First-principles data

rhombohedral ordered In0.125Ga0.875P (R3m, No. 160), silicon incorporated on the gallium sublattice (site 3 of 7), 1-in-21 replacement by HSE06 → computed widest gap near the Fermi level 1.560 eV, computed gap between filled and empty levels 0.000 eV
rhombohedral CaNi2O8P2 (R-3, No. 148), neutral calcium vacancy, 52 atoms per supercell by r²SCAN50 → computed widest gap near the Fermi level 7.170 eV, computed gap between filled and empty levels 1.441 eV, net spin moment of the cell 2 μB, largest spin moment on one atom 1.840 μB
Ca2BiTaO6 (R-3) by r2SCAN → computed widest gap near the Fermi level 2.740 eV, computed gap between filled and empty levels 2.740 eV
Cu2CdGeTe4 (I-42m), Au substituting for Cu, 25% Au by PBEsol → computed widest gap near the Fermi level 0.301 eV, computed gap between filled and empty levels 0.000 eV
rhombohedral Ga6N5P (R3, No. 146) by HSE06 → computed widest gap near the Fermi level 2.296 eV, computed gap between filled and empty levels 2.296 eV
Rb2KTlBr4 (P2/m), neutral K-on-Rb antisite (site 2 of 2), 32-atom cell by r2SCAN → computed widest gap near the Fermi level 4.195 eV, computed gap between filled and empty levels 4.195 eV
hexagonal Se2W (P-6m2, No. 187) by PBEsol → computed widest gap near the Fermi level 1.029 eV, computed gap between filled and empty levels 1.029 eV; vs measured: Se2W (P-6m2): optical gap = 1.46 eV (film, 3 layers, photoluminescence)
rhombohedral BiBr6InTl2 (R3, No. 146), tellurium incorporated on the bromine sublattice (site 2 of 2), 1-in-18 replacement by HSE06 → computed widest gap near the Fermi level 0.970 eV, computed gap between filled and empty levels 0.000 eV